{"compound": "In5AgS8", "space_group": "Pmma, #51", "system": "no spin", "method": "r2SCAN", "computed direct gap Eg^dir [eV]": 1.10}
{"compound": "CuSbSe", "space_group": "Pnma, #62", "method": "HSE06", "computed direct gap Eg^dir [eV]": 0.49, "computed band-gap energy (incl. SOC) [eV]": 0.23}
{"compound": "Ga4SbAs3", "space_group": "P-43m", "method": "HSE06", "computed direct gap Eg^dir [eV]": 0.83, "experimental value": "GaAs0.75Sb0.25 (alloy, F-43m): band gap 1.08 eV (film, 300 K, photoemission)"}
{"compound": "KSbS2", "space_group": "C2/c, #15", "method": "HSE06", "computed direct gap Eg^dir [eV]": 2.25, "computed band-gap energy (incl. SOC) [eV]": 2.13, "experimental value": "band gap 1.67 eV (polycrystal, 300 K, database entry flagged as not calculated)"}
{"compound": "NbCuO3F", "space_group": "P-1, #2", "method": "r2SCAN+U", "computed direct gap Eg^dir [eV]": 2.62}
{"compound": "Mg2Cs3Cl7", "space_group": "I4/mmm, #139", "method": "HSE06", "computed direct gap Eg^dir [eV]": 6.12}
{"compound": "CoBaO2", "space_group": "P3121, #152", "method": "HSE06", "computed direct gap Eg^dir [eV]": 2.61}
{"compound": "RuTb2LiO6", "space_group": "P21/c, #14", "method": "HSE06", "remark": "4f levels left out", "computed direct gap Eg^dir [eV]": 2.67, "computed band-gap energy (incl. SOC) [eV]": 2.53}
{"compound": "cubic TiCaO3", "method": "HSE06", "computed direct gap Eg^dir [eV]": 3.91, "experimental value": "TiCaO3 (orthorhombic perovskite, Pnma): smallest direct gap 3.5 eV (Gamma-Gamma, approximate)"}
{"compound": "CaS2C2N2", "space_group": "C2/c, #15", "method": "HSE06", "computed direct gap Eg^dir [eV]": 4.76}
{"compound": "cubic Mg2Ge", "method": "HSE06", "computed direct gap Eg^dir [eV]": 1.75, "computed band-gap energy (incl. SOC) [eV]": 0.44, "experimental value": "smallest direct gap 1.64 eV (antifluorite, E0 transition at k = 0, tentative assignment, electroreflectance), band gap 0.57 eV (0 K, indirect)"}
{"compound": "TaCuF6", "space_group": "P42/mcm, #132", "method": "HSE06", "computed direct gap Eg^dir [eV]": 2.99}
{"compound": "Sr2AlNbO6", "space_group": "Fm-3m", "method": "HSE06", "computed direct gap Eg^dir [eV]": 4.52}
{"compound": "BaSi4O9", "space_group": "P321, #150", "method": "HSE06", "computed direct gap Eg^dir [eV]": 6.45}